r2SCAN run on Ag1 Au1 K2 Te2 (11-20) in No. 187, 9.4 Å thin film finished: ionisation energy = 4.7 eV
evGW0@PBEsol run on Cd1 Ga2 Ge1 N4 in No. 121 finished: theoretical band gap = 2.3 eV
rVV10 run on Ba1 Cd2 Cs2 O4 (010) in No. 12, 7.9 Å thin film finished: electron affinity = 2.2 eV
HISS run on Cu1 Hg1 In1 Te3 (010) in No. 8, 11.1 Å thin film finished: theoretical band gap = 1.6 eV
HISS run on Ge1 In1 S3, freestanding sheet finished: theoretical widest gap in the density of states around EF = 2.007 eV, theoretical HOMO-LUMO gap = 2.007 eV
HSE06 run on In2AlP2As in P3m1, Zn substituting for In (site 1 of 4), 1 in 16 finished: theoretical widest gap in the density of states around EF = 1.323 eV, theoretical HOMO-LUMO gap = 0.000 eV
PET-OMat-S (machine-learned potential) run on Cs3RbAg2Bi2 in Pm finished: E_f = -0.3 eV per atom
HSE06 run on rock-salt LiI finished: E_f = -1.4 eV per atom; vs expt.: formation enthalpy -270.3 kJ/mol (cubic, 298 K)
HSE06 run on Fe1 Nb6 Rh1 in No. 200, Nb_Rh^{0} center, 32-atom supercell finished: electronic density of states near the Fermi level (within about 0.4 eV) = 0.573 states/eV per atom
PBEsol run on Cd6 Mg1 Se3 Te4 in No. 160, In_Cd center (site 5 of 6), site fraction 1/18 finished: substitutional energy = 0.6 eV
SevenNet-l3i5 (machine-learned potential) run on AgZnPS4 in I-4 finished: mean atomic volume = 23 Å^3/atom; vs expt.: AgZnPS4 (Pna21): volume 20.59 Å³/atom (diffraction)
HSE06 run on B3 C2 Gd2 (010) in No. 65, 6.8 Å thin film finished: electronic density of states near the Fermi level (within about 0.2 eV) = 0.246 states/eV per atom, spin polarisation near the Fermi level = -6.41 %, highest spin moment of any atom = 7.074 Bohr magnetons
HSE12 run on Cd1 Hg3 Se2 Te2 (11-20) in No. 160, 11.2 Å thin film finished: ionisation energy = 5.7 eV
PBEsol run on Ag1 Al2 Cu2 in No. 127, Al_Ag^{0} center, 40-atom supercell finished: electronic density of states near the Fermi level (within about 0.4 eV) = 0.297 states/eV per atom
HSE06 run on Bi5 Sb7 in No. 8, V_Sb^{0} center (site 1 of 5), 36-atom simulation cell, Bi-rich chemical potentials (remark: doubtful: it includes the strain energy of another functional's geometry) finished: E_f = 1.7 eV
r2SCAN run on Ag3 Al1 in No. 12 finished: mean atomic volume = 17 Å^3/atom